Q: What does PET-OMAD-S (machine-learned potential) give for TaSi7C8 (P3m1, no. 156)?
A: The elastic stiffness coefficient c44 is 75.53 GPa.

Q: What does DFT-r2SCAN give for tetragonal rutile SnO2 (TiO2 (rutile) type input geometry)?
A: The elastic stiffness coefficient c44 is 99.51 GPa.
In the lab, it shows a C44 of 103.1 GPa (cassiterite (rutile structure), 298 K).

Q: What does SevenNet-0 (machine-learned potential) give for PbCd3Te4 (R3m, no. 160)?
A: The elastic stiffness coefficient c44 is 5.51 GPa, the ν (Hill average) is 0.389, the aggregate compressional wave velocity VP is 2.719 km/s, the polycrystalline transverse sound velocity is 1.159 km/s and the Debye temperature from elastic wave velocities is 115.2 K.

Task: estimate the PBE+U result for gamma-CuI.
Answer: elastic stiffness coefficient c44 17.81 GPa, ν (Hill average) 0.327, aggregate compressional wave velocity VP 2.994 km/s, polycrystalline transverse sound velocity 1.517 km/s and Debye temperature from elastic wave velocities 165.1 K
Measurements on it find a C44 of 18.2 GPa (sphalerite), a longitudinal speed of sound of 2.797 km/s (zincblende, single crystal, 300 K, Hill average of single-crystal constants, ultrasonic pulse) and a Debye temperature of 165 K (from elastic constants, from the elastic constants measured by Hanson et al.).

Task: estimate the DFT-PBEsol result for ordered PbS0.5Se0.5 (R-3m, no. 166) (constrained to the Sn2SSe lattice).
Answer: elastic stiffness coefficient c44 66.98 GPa, ν (Hill average) 0.303, aggregate compressional wave velocity VP 3.806 km/s, polycrystalline transverse sound velocity 2.022 km/s and Debye temperature from elastic wave velocities 230.2 K

Task: estimate the EAM (force field) result for TiCo2Cu (P3m1, no. 156).
Answer: elastic stiffness coefficient c44 39.73 GPa, ν (Hill average) 0.348, aggregate compressional wave velocity VP 4.856 km/s, polycrystalline transverse sound velocity 2.344 km/s and Debye temperature from elastic wave velocities 333.2 K

Task: estimate the DFT (LDA) result for L12 NbCo3 (Pm-3m) (at 7.5 GPa).
Answer: elastic stiffness coefficient c44 200.0 GPa, ν (Hill average) 0.282, aggregate compressional wave velocity VP 7.231 km/s, polycrystalline transverse sound velocity 3.981 km/s and Debye temperature from elastic wave velocities 592.8 K

Q: What does SevenNet-l3i5 (machine-learned potential) give for CoPtNi6 (P4/mmm, no. 123)?
A: The elastic stiffness coefficient c44 is 110.6 GPa.

Task: estimate the MACE-MPA-0 (machine-learned potential) result for ordered Sn0.3Ge0.6Si0.1 (R3m, no. 160).
Answer: elastic stiffness coefficient c44 22.44 GPa

Q: What does SevenNet-0 (machine-learned potential) give for LaZnGa (P-6m2)?
A: The elastic stiffness coefficient c44 is 11.57 GPa, the ν (Hill average) is 0.407, the aggregate compressional wave velocity VP is 3.205 km/s, the polycrystalline transverse sound velocity is 1.267 km/s and the Debye temperature from elastic wave velocities is 149.3 K.

Q: What does MACE-MPA-0 (machine-learned potential) give for Hg2ZnS3 (P3m1) (on the lattice of Cd2ZnS3)?
A: The elastic stiffness coefficient c44 is 14.43 GPa, the ν (Hill average) is 0.368, the aggregate compressional wave velocity VP is 3.549 km/s, the polycrystalline transverse sound velocity is 1.621 km/s and the Debye temperature from elastic wave velocities is 188.0 K.

Q: What does EAM (force field) give for TiCu (P3m1, no. 156)?
A: The elastic stiffness coefficient c44 is 36.16 GPa, the ν (Hill average) is 0.355, the aggregate compressional wave velocity VP is 4.882 km/s, the polycrystalline transverse sound velocity is 2.317 km/s and the Debye temperature from elastic wave velocities is 312.8 K.
Experimentally, Cu0.5Ti0.5 (alloy, amorphous) has a Debye temperature of 326 K (calorimetric, melt-spun ribbon, from low-temperature T^3 term, pulse calorimetry). Experimentally, TiCu (amorphous) has a Poisson's ratio of 0.36 (293 K).

Task: estimate the PET-OMAD-S (machine-learned potential) result for wurtzite InN (P63mc, no. 186).
Answer: elastic stiffness coefficient c44 43.53 GPa, ν (Hill average) 0.331, Vickers hardness predicted by an empirical model 7.419 GPa, aggregate compressional wave velocity VP 5.319 km/s, polycrystalline transverse sound velocity 2.671 km/s and Debye temperature from elastic wave velocities 357.5 K
In experiments on it, the nanoindentation hardness is 8.8 GPa (295 K, nanoindentation on the basal faces) and the Debye temperature is 660 K (wurtzite, calorimetric, calorimetry). In experiments on InN (P63mc), the C44 is 55 GPa (film, grazing-incidence inelastic x-ray scattering).

Task: estimate the PET-OMat-S (machine-learned potential) result for ScTaPd2Si2 (R3m, no. 160).
Answer: elastic stiffness coefficient c44 42.23 GPa

Task: estimate the MACE-MPA-0 (machine-learned potential) result for LaScAl2O6 (P4/mmm, no. 123).
Answer: elastic stiffness coefficient c44 97.94 GPa

Task: estimate the MACE-MPA-0 (machine-learned potential) result for LaBiRu2O6 (R3, no. 146).
Answer: elastic stiffness coefficient c44 43.76 GPa, ν (Hill average) 0.370, aggregate compressional wave velocity VP 4.698 km/s, polycrystalline transverse sound velocity 2.135 km/s and Debye temperature from elastic wave velocities 307.0 K

Q: What does DFT (LDA) give for SnC7 (P-43m)?
A: The elastic stiffness coefficient c44 is 238.2 GPa, the ν (Hill average) is 0.207, the Vickers hardness predicted by an empirical model is 33.04 GPa, the aggregate compressional wave velocity VP is 10.46 km/s, the polycrystalline transverse sound velocity is 6.355 km/s and the Debye temperature from elastic wave velocities is 1055 K.

Q: What does PET-MAD-S 1.6 (machine-learned potential) give for GaInAsBi (R3m, no. 160)?
A: The elastic stiffness coefficient c44 is 23.11 GPa, the ν (Hill average) is 0.268, the aggregate compressional wave velocity VP is 3.558 km/s, the polycrystalline transverse sound velocity is 2.003 km/s and the Debye temperature from elastic wave velocities is 213.2 K.

Q: What does DFT (LDA) give for Al2NP (P3m1) (remark: doubtful)?
A: The elastic stiffness coefficient c44 is 54.56 GPa, the ν (Hill average) is 0.278, the Vickers hardness predicted by an empirical model is 9.381 GPa, the aggregate compressional wave velocity VP is 8.464 km/s, the polycrystalline transverse sound velocity is 4.696 km/s and the Debye temperature from elastic wave velocities is 637.5 K.

Q: What does MACE-MPA-0 (machine-learned potential) give for ordered SnSe0.2Te0.8 (I4/mmm, no. 139)?
A: The elastic stiffness coefficient c44 is 10.78 GPa, the ν (Hill average) is 0.278, the aggregate compressional wave velocity VP is 3.241 km/s, the polycrystalline transverse sound velocity is 1.796 km/s and the Debye temperature from elastic wave velocities is 188.2 K.

Q: What does PET-OMat-S (machine-learned potential) give for ordered CdS0.6Te0.4 (R3m, no. 160)?
A: The elastic stiffness coefficient c44 is 12.48 GPa, the ν (Hill average) is 0.351, the aggregate compressional wave velocity VP is 3.533 km/s, the polycrystalline transverse sound velocity is 1.694 km/s and the Debye temperature from elastic wave velocities is 182.5 K.

Task: estimate the SevenNet-l3i5 (machine-learned potential) result for RbKMg2F6 (P4/mmm, no. 123).
Answer: elastic stiffness coefficient c44 43.47 GPa, ν (Hill average) 0.236, aggregate compressional wave velocity VP 5.870 km/s, polycrystalline transverse sound velocity 3.449 km/s and Debye temperature from elastic wave velocities 475.8 K

Q: What does DFT (LDA) give for ordered SnSe0.5Te0.5 (P4/mmm, no. 123) (at 1.5 GPa)?
A: The elastic stiffness coefficient c44 is 16.81 GPa, the ν (Hill average) is 0.267, the aggregate compressional wave velocity VP is 3.924 km/s, the polycrystalline transverse sound velocity is 2.213 km/s and the Debye temperature from elastic wave velocities is 243.0 K.

Q: What does PET-OMat-S (machine-learned potential) give for In2AlAs3 (P3m1, no. 156)?
A: The elastic stiffness coefficient c44 is 26.00 GPa, the ν (Hill average) is 0.270, the Vickers hardness predicted by an empirical model is 4.374 GPa, the aggregate compressional wave velocity VP is 4.357 km/s, the polycrystalline transverse sound velocity is 2.445 km/s and the Debye temperature from elastic wave velocities is 268.4 K.

Q: What does DFT-PBE give for Ag2PtGa (F-43m, no. 216)?
A: The elastic stiffness coefficient c44 is 26.33 GPa.

Task: estimate the PET-OMat-S (machine-learned potential) result for HgZn5S6 (P3m1, no. 156).
Answer: elastic stiffness coefficient c44 26.98 GPa, ν (Hill average) 0.300, aggregate compressional wave velocity VP 4.735 km/s, polycrystalline transverse sound velocity 2.529 km/s and Debye temperature from elastic wave velocities 303.8 K

Q: What does GFN1-xTB (tight binding) give for wurtzite InAs (P63mc, no. 186)?
A: The elastic stiffness coefficient c44 is 11.21 GPa, the ν (Hill average) is 0.374, the Vickers hardness predicted by an empirical model is 2.213 GPa, the aggregate compressional wave velocity VP is 3.600 km/s, the polycrystalline transverse sound velocity is 1.617 km/s and the Debye temperature from elastic wave velocities is 178.6 K.
Experiment gives InAs (F-43m) a Poisson's ratio of 0.3, a Knoop hardness of 380 kgf/mm² (25 g load, orientation-dependent), a longitudinal speed of sound of 4.35 km/s, a transverse speed of sound of 2.35 km/s and a Debye temperature of 249 K (bulk value).

Task: estimate the SevenNet-l3i5 (machine-learned potential) result for Nd2Ti2O5Se (P4/mmm).
Answer: elastic stiffness coefficient c44 10.26 GPa

Q: What does PET-OMat-S (machine-learned potential) give for ordered Ta0.5Nb0.5N (P-6, no. 174)?
A: The elastic stiffness coefficient c44 is 178.2 GPa, the ν (Hill average) is 0.266, the aggregate compressional wave velocity VP is 7.024 km/s, the polycrystalline transverse sound velocity is 3.966 km/s and the Debye temperature from elastic wave velocities is 579.9 K.

Task: estimate the PET-OMat-S+D3(BJ) (machine-learned potential) result for Ga4Se3S (R3m).
Answer: elastic stiffness coefficient c44 9.00 GPa and ν (Hill average) 0.252

Q: What does MACE-MPA-0 (machine-learned potential) give for CdHg4S5 (R3m)?
A: The elastic stiffness coefficient c44 is 12.85 GPa.

Task: estimate the DFT-PBEsol result for ordered SnSe0.25Te0.75 (P4/mmm, no. 123).
Answer: elastic stiffness coefficient c44 16.33 GPa, ν (Hill average) 0.245, aggregate compressional wave velocity VP 3.693 km/s, polycrystalline transverse sound velocity 2.145 km/s and Debye temperature from elastic wave velocities 228.1 K